DFT results

We ran hybrid DFT (HSE06) on F_O (next to 3 Mg and 3 Zn) in MgZn3O4 [P21/m] (sublattice concentration 1/16) and found that its theoretical widest gap near the Fermi level is 2.812 eV and its theoretical gap between filled and empty levels is 0.000 eV. As measured, Mg0.25Zn0.75O (alloy, wurtzite, P63mc) has a band gap of 3.8 eV (film, 300 K, optical absorption).
We ran DFT (LDA) on S_Te[0] (site 2 of 5) in WMo3S3Te5 [Pm] (simulation box of 24 atoms) and found that its theoretical widest gap near the Fermi level is 0.552 eV and its theoretical gap between filled and empty levels is 0.552 eV.